Computed values

1. ZnHfN$_2$ (I$\bar{4}$2d), ε$_{biax}$ = +1.6% in the (001) plane: r²SCAN volume 13.6 Å^3/atom
2. CsRb$_3$Ni$_2$O$_4$ (Amm2): r²SCAN+rVV10 volume 22.9 Å^3/atom
3. RuAl (P4/mmm): PET-OMAD-S (machine-learned potential) Debye temperature derived from elastic moduli 492.0 K
4. Ta2CSe2 (C2/m): HSE06+D3(BJ) volume 16.2 Å^3/atom
5. ZrNbSn (I4/mmm): r²SCAN density of electronic states g(E) within roughly 0.4 eV on either side of the Fermi level 0.575 states/eV per atom
6. NiHf (P2$_1$/m): RPA@r²SCAN (remark: doubtful: it includes the strain energy of another functional's geometry) E$_f$ -0.45 eV/atom; vs expt.: NiHf (Cmcm): formation enthalpy -96.6 kJ/mol (298 K, direct synthesis calorimetry)
7. AuNbF$_6$ (Fm$\bar{3}$m): vdW-DF-cx volume 21.3 Å^3/atom
8. TaVIr$_{10}$ (C2/m): mBEEF E$_f$ -0.39 eV/atom
9. FeSi2 (P4/mmm), -0.8% biaxial strain in the (001) plane: PET-OMat-S (machine-learned potential) volume 12.4 Å^3/atom; vs expt.: unstrained FeSi2 (P4/mmm): volume 12.88 Å³/atom (diffraction)
10. MgAl2Se4 (Cccm): TASK calculated band-gap energy 3.66 eV
11. Ca$_2$YS$_3$ (P$\bar{3}$m1), uniaxial strain ∥ [0001]: +3%, transverse dimensions constant: mBEEF density of electronic states g(E) within roughly 0.2 eV on either side of the Fermi level 0.233 states/eV per atom, strain energy E$_s$ 7.983 meV per atom, σ (uniaxial, tension positive) 3.498 GPa
12. Cs$_2$TeBr$_4$I$_2$ (I4/mmm): r²SCAN (remark: without LO-TO splitting) ω$_{max}$(Γ) 182 cm⁻¹
13. MoFe$_2$ScN (P4/mmm): r²SCAN+SOC (remark: not the ground state) magnetic moment per atom 0.85 μB per atom
14. Ag$_2$InBS$_4$ (I$\bar{4}$): GAM E$_f$ -0.26 eV/atom
15. Li$_4$Zn$_4$As$_3$P (Cm): GGA-PBEsol speed of sound (longitudinal, polycrystalline) 4.980 km/s, polycrystalline shear wave velocity 2.897 km/s, Debye temperature derived from elastic moduli 380.9 K
16. Cd$_4$HgSe$_5$ (R3m), at 8 gigapascals: GGA-PBEsol calculated smallest direct gap 0.205 eV
17. LaPbSbO$_6$ (P312), (11$\bar{2}$0) in-plane biaxial strain of +2%, no out-of-plane cell relaxation: HSE calculated smallest direct gap 3.571 eV
18. Zn$_3$WN$_4$ (I$\bar{4}$2m): PBEsol on HSE06 bands+SOC directionally averaged electron mobility at 300 K 67.87 cm² V⁻¹ s⁻¹, ab-plane electron mobility μ$_e$ at T = 300 K 94.44 cm² V⁻¹ s⁻¹, μ$_e$,∥c (300 K) 14.74 cm² V⁻¹ s⁻¹, average electron mobility in the strained plane at 300 K 54.59 cm² V⁻¹ s⁻¹, electron mobility μ$_⊥$ (perpendicular to the strained plane, T = 300 K) 94.44 cm² V⁻¹ s⁻¹, isotropically averaged hole mobility (T = 300 K) 27.17 cm² V⁻¹ s⁻¹
19. Ni5Ge (P2/m): GGA-PBEsol calculated band-gap energy 0.00 eV
20. SrMgAl$_4$ (P6/mmm), -1% axial strain in the [11$\bar{2}$0] direction: HSE density of electronic states g(E) within roughly 0.2 eV on either side of the Fermi level 0.397 states/eV per atom
21. Sc$_2$InN (P6$_3$/mmc), in the Y$_2$InN lattice: r²SCAN room-temperature resistivity 60.6 μΩ cm
22. Zr$_2$PtPdGa$_2$ (P$\bar{6}$m2): GGA-PBEsol E$_f$ -0.87 eV/atom
23. LaIr$_2$In$_2$ (I4/mmm): GGA-PBEsol B$_0$ 115 GPa
24. wolframite InTaO4 (P2/c), +0.5% uniaxial strain along [010]: r²SCAN a-axis length 4.830 Å, lattice parameter b 5.828 Å, cell length c 5.165 Å, calculated density 8.220 g/cc, mean nearest-neighbour (NN) spacing 1.963 Å, shortest Ta–neighbor distance in the first coordination shell 1.892 Å; vs expt.: InTaO4 (wolframite, P2/c): a = 4.826, b = 5.775, c = 5.155 Å (powder XRD, on the paper's own axes)
25. YPdAs (P$\bar{6}$m2): r²SCAN a-axis length 4.258 Å, cell length c 3.860 Å, calculated density 7.404 g/cc, mean nearest-neighbour (NN) spacing 2.681 Å
26. TaNbCu3Ru3 (#99): HSE calculated band-gap energy 0.00 eV
27. Hf$_2$PtSe$_6$ (R$\bar{3}$): DD-r²SCANH calculated band-gap energy 1.38 eV
28. Co$_2$AlGa$_2$ (P$\bar{3}$m1): OFR2 density of electronic states g(E) within roughly 0.2 eV on either side of the Fermi level 0.793 states/eV per atom
29. TiCu$_5$ (Cmmm): r²SCAN calculated density 8.194 g/cc, mean nearest-neighbour (NN) spacing 2.538 Å, a-axis length 3.773 Å, lattice parameter b 10.84 Å, cell length c 3.623 Å, mean bond length between the Cu site and its 12 nearest neighbours 2.593 Å
30. Ca2ScRuO6 (#225): HSE (remark: not the ground state) E$_f$ -2.48 eV/atom
31. BaCaSe$_2$ (P6$_3$/mmc): RPA@r²SCAN E$_f$ -2.28 eV/atom
32. Na$_3$TaSe$_3$S (Cm): HSE conduction-band effective mass 0.98 m₀